First-principles data

With DFT (PBE), we obtain for Ru (Fm-3m) a V/N of 14.0 Å3/atom. Measurements on Ru (P63/mmc) find a volume of 13.55 Å³/atom (diffraction).
With r²SCAN+rVV10, we obtain for the H1 In1 O2 (100) surface (Pmn2₁) (6.7 Å thin film) a conduction band minimum below the vacuum level of 4.69 eV.
With DFT (PBEsol), we obtain for the titanium nitride (001) surface (16.8 Å thin film) an electron work function of 2.96 eV. Experiment gives TiN (Fm-3m) a work function of 3.74 eV.
With vdW-DF, we obtain for a V_Cl⁰ center in cesium silver indium chloride double perovskite (Fm3̄m) (relative to the pure elements, supercell of 30 atoms) (remark: doubtful: it includes the strain energy of another functional's geometry) a defect formation energy of 2.69 eV.
With PET-OMAD-S (machine-learned potential), we obtain for the N3 Ti2 Zr1 (110) surface (I4/mmm) (8.7 Å thin film) a specific surface energy of 1.26 J m⁻².
With DFT (r2SCAN), we obtain for the (100) surface of Z phase (NbCrN) (4.5 Å thin film) (remark: doubtful) an electron work function of 4.09 eV.
Calculations on S1 Se1 Zn2 (P6₃mc) with PBE0@PBE yield a calculated E_g (direct) of 3.401 eV.
Calculations on the (100) surface of ZrO2 (P42/nmc) (5.4 Å film) with DFT (PBEsol) yield a specific surface energy of 1.76 J m⁻². Experimentally, ZrO2 (tetragonal, P42/nmc) has a mean surface energy of 0.9 J/m² (powder, nanostructure, surface enthalpy, nanocrystalline, area from XRD crystallite size, oxide melt solution calorimetry).
Calculations on Mo1 N4 Nb1 Ti2 (P3̄m1) with DFT (r2SCAN) yield a lattice parameter a of 2.888 Å and a lattice parameter c of 11.18 Å.
With DFT (r2SCAN), we obtain for a V_Si⁰ center in Ge1 Si4 Sn3 (P4̄3m) (32-site supercell) a density of electronic states g(E) within roughly 0.4 eV on either side of the Fermi level of 0.193 states/eV per atom.
With PET-OMat-S+D3(BJ) (machine-learned potential), we obtain for cubic zinc sulfide a V/N of 19.5 Å3/atom. In experiments on ZnS (F-43m), the volume is 19.09 Å³/atom (diffraction).
Calculations on Se2S (C2) with hybrid DFT (HSE06) yield a calculated band-gap energy of 1.65 eV.
Calculations on Al1 As2 Ga2 In1 Sb2 (Cm) with SevenNet-l3i5 (machine-learned potential) yield a Hill shear modulus of 21.36 GPa, a Hill-averaged Young's modulus of 55.73 GPa, a highest Γ-point phonon frequency of the simulation cell of 305.1 1/cm, an enthalpy of mixing ΔH_mix from the Cm end members InGa₂AlSb₄ and InGa₂AlAs₄ of 6.837 meV per atom, a VRH Poisson's ratio of 0.304 and a Vickers hardness H_V from an empirical formula of 3.226 GPa.
With revTPSS, we obtain for a Li_Na⁰ center in Li1 Na2 O4 Sb1 (P6̄m2) (biaxial ε_∥ = -1%, (0001) plane in the ordered lattice's basis, cell size 32 atoms, μ_i at pure-element values) (remark: doubtful: it includes the strain energy of another functional's geometry) a defect formation energy of -0.34 eV.
Calculations on the rocksalt europium monoxide (110) surface (5.3 Å thin film) with DFT (r2SCAN) yield an electron work function of 2.30 eV. Measurements on EuO (Fm-3m) find a work function of 1.8 eV.
With DFT (PBE), we obtain for a V_N⁰ center (site 2 of 2) in β-silicon nitride (28-site supercell) a net spin magnetization integrated over the cell of 1 μ_B and a largest local magnetic moment (spin contribution) of 0.268 μ_B.
With PET-MAD-S 1.6 (machine-learned potential), we obtain for the Ga1 In1 Sb2 (112̄0) surface (P3m1) (4.5 Å thin film) a specific surface energy of 0.38 J m⁻².
With DFT (LDA), we obtain for the Ba1 Cd2 Sb2 (101̄1) surface (P3̄m1) (3.7 Å thin film) (remark: doubtful: it includes the strain energy of another functional's geometry) a specific surface energy of 0.54 J m⁻².
With DFT (PBEsol), we obtain for N2 Nb1 Ta1 (P6̄m2) (remark: without LO-TO splitting) a maximum zone-center phonon frequency (no LO-TO splitting) of 664 1/cm.
Calculations on an Al_Sn center (next to 5 S and 1 Se) in S1 Se1 Sn1 (P1) (site fraction 1/8) with DFT (LDA) yield a calculated largest energy gap near the Fermi level of 0.362 eV and a calculated HOMO-LUMO gap of 0.000 eV. In experiments on S1 Se1 Sn1 (alloy, P-3m1), the band gap is 1.59 eV (nanostructure, diffuse reflectance).
With DFT (PBEsol), we obtain for the Au1 Co3 (111) surface (Pm3̄m) (6.3 Å thin film) an electron work function of 5.16 eV.
With DFT (PBE), we obtain for ScAlIn2O6 (R3) a calculated band-gap energy of 2.79 eV.
Calculations on the Al2 Nb1 Ru1 (100) surface (I4̄m2) (5.9 Å thin film) with DFT (PBEsol) yield an avg. NN distance r_NN of 2.633 Å, a slab thickness d between the centres of the outermost atoms of 4.087 Å and a closest atom–atom distance of 2.529 Å.
With DFT (PBEsol), we obtain for aluminum a density of electronic states g(E) within roughly 0.4 eV on either side of the Fermi level of 0.408 states/eV per atom, an unscreened plasma energy averaged over polarisation directions of 12.45 eV and a direction-averaged ρλ of 5.024 10⁻¹⁶ Ω m². In the lab, it shows a plasma energy of 12.5 eV (Drude fit to optical data) and a product of resistivity and mean free path of 7.6 10⁻¹⁶ Ω m² (single crystal, by Fuchs' model, residual resistivity against thickness).
Calculations on a P_S center in gold(I) sulfide (Pn3̄m) (site fraction 1/8) with DFT (LDA) yield a calculated largest energy gap near the Fermi level of 2.150 eV and a calculated HOMO-LUMO gap of 0.000 eV.
Calculations on the As2 Ga1 In3 P2 (010) surface (Cm) (6.2 Å thin film) with DFT (PBE) yield a calculated E_g (direct) of 0.782 eV.
With DFT (PBE), we obtain for the Mo2 Si10 W3 (010) surface (Fmmm) (7.9 Å thin film) a density of electronic states g(E) within roughly 0.2 eV on either side of the Fermi level of 0.556 states/eV per atom.
Calculations on Cd1 Mn1 Te3 Zn1 (Imm2) with DFT (PBEsol) yield a lattice parameter a of 4.412 Å, a cell length b of 4.423 Å, a lattice parameter c of 18.76 Å, a density of 5.584 g/cm^3, an avg. NN distance r_NN of 2.681 Å and a closest atom–atom distance of 2.642 Å.
With DFT (PBEsol), we obtain for B4 Co1 Fe3 Y2 (C222) a mean nearest-neighbour (NN) distance of iron for a coordination number of 4 of 1.976 Å.
With PBE+rVV10L, we obtain for the Al4 Cu1 Ru1 (100) surface (P4/nmm) (4.1 Å thin film) an electron work function of 4.43 eV.
Calculations on a Ga_Cd center (next to 4 Te) in Cd2 Mg2 S1 Te3 (Pmm2) (site fraction 1/8) with r²SCAN+D3(BJ) (remark: doubtful) yield a net spin magnetization integrated over the cell of 0.500 μ_B and a largest local magnetic moment (spin contribution) of 0.132 μ_B.
Calculations on a F_O center (site 5 of 6) in Ca1 Fe2 O12 Si4 (C2) (site fraction 1/24) with DFT (r2SCAN) (remark: not the ground state) yield a net spin magnetization integrated over the cell of 19 μ_B and a largest local magnetic moment (spin contribution) of 3.876 μ_B.